Calculated properties

Crystal, Space group, Case, Method, Remark, Atomic volume [A^3/atom], expt.
H8Ni3P2O12, #14, -, r2SCAN meta-GGA, -, 8, -
Cr3Ir, Pm-3m, -, r2SCAN meta-GGA, -, 12, Cr3Ir (Pm-3n): volume = 12.71 Å³/atom (diffraction)
VS, Pnma, -1.6% biaxial strain in the (010) plane, CHGNet 0.3.0 (machine-learned potential), -, 13, unstrained VS (Pnma): volume = 14.11 Å³/atom (diffraction)
SnPt2S3Se3, #156, -, PET-OMat-S+D3(BJ) (machine-learned potential), doubtful: it relaxed to a cell whose proportions differ from the given one's by over 8%, 20, -